MACE-MPA-0 (machine-learned potential) predicts that InGaAs2 (space group Cm) (-1.2% uniaxial strain along [100]) has a mean atomic volume of 26.7 Å³ per atom.
PET-OMat-S (machine-learned potential) gives GaAl3Sb4 (space group R3m) (+0.75% biaxial strain in the (0001) plane) a mean atomic volume of 30.5 Å³ per atom.
PBE gives CoFeNi (space group No. 10) a mean atomic volume of 11.2 Å³ per atom.
r2SCAN gives clinoenstatite (MgO3Si) a mean atomic volume of 10.4 Å³ per atom. Experimentally, it has a volume of 10.41 Å³/atom (diffraction).
MACE-MPA-0 (machine-learned potential) predicts that argutite (GeO2) has a mean atomic volume of 9.7 Å³ per atom. When it is measured, the volume is 9.23 Å³/atom (diffraction).
PBE gives CoRuSi4 (space group No. 166) (pressure: 20 GPa) a mean atomic volume of 12.7 Å³ per atom.
GFN1-xTB (tight binding) gives TiO2-II (space group Pbcn) (-2% uniaxial strain along [010]) a mean atomic volume of 9.1 Å³ per atom. Measurements on unstrained TiO2 (P42/mnm) find a volume of 10.40 Å³/atom (diffraction).
r²SCAN+D3(BJ)-ATM predicts that C6Si5Sn (space group No. 156) (uniaxially strained by -4.5% along [0001]) has a mean atomic volume of 10.8 Å³ per atom.
PBE+U predicts that Hg3O14V5 (space group No. 157) has a mean atomic volume of 15.6 Å³ per atom.
rev-vdW-DF2 predicts that PbSiCSn (space group P3m1) (at 8 GPa) has a mean atomic volume of 18.5 Å³ per atom.
LDA predicts that Hf3ZrN4 (space group C2/m) has a mean atomic volume of 11.3 Å³ per atom.
PBE gives AgAl3 (space group No. 139) a mean atomic volume of 17.0 Å³ per atom.
RPBE predicts that MgY (space group No. 187) has a mean atomic volume of 29.7 Å³ per atom. As measured, MgY (Pm-3m) has a volume of 27.65 Å³/atom (diffraction).
MACE-MPA-0 (machine-learned potential) gives ordered Sn0.2Si0.8C (space group No. 119) a mean atomic volume of 11.6 Å³ per atom.
PBEsol predicts that Al2GaInP4 (space group No. 160) (-3% (0001) biaxial strain) has a mean atomic volume of 20.6 Å³ per atom.
PBE gives ordered Sn0.5Ge0.5O2 (space group No. 14) (+2% (001) biaxial strain) a mean atomic volume of 11.4 Å³ per atom.
PET-MAD-S 1.6 (machine-learned potential) predicts that Al2NbO8Ta (space group No. 8) has a mean atomic volume of 11.9 Å³ per atom.
PBEsol predicts that Co9Mg5P7 (space group No. 174) has a mean atomic volume of 12.2 Å³ per atom.
PBEsol predicts that InAsO4 (space group P3121) has a mean atomic volume of 14.9 Å³ per atom.
PBE gives Pb3SnS2Se2 (space group Pmmm) (-1% uniaxial strain along [100]) a mean atomic volume of 28.0 Å³ per atom.
PBEsol gives CsGaOS (space group Pmm2) a mean atomic volume of 22.9 Å³ per atom.
r2SCAN gives ordered NbAs0.25P0.75 (space group No. 5) a mean atomic volume of 16.3 Å³ per atom.
PET-OMAD-S+D3(BJ) (machine-learned potential) predicts that B5InN6 (space group No. 189) has a mean atomic volume of 9.7 Å³ per atom.
PBE gives Ag2Li (space group No. 191) a mean atomic volume of 18.0 Å³ per atom.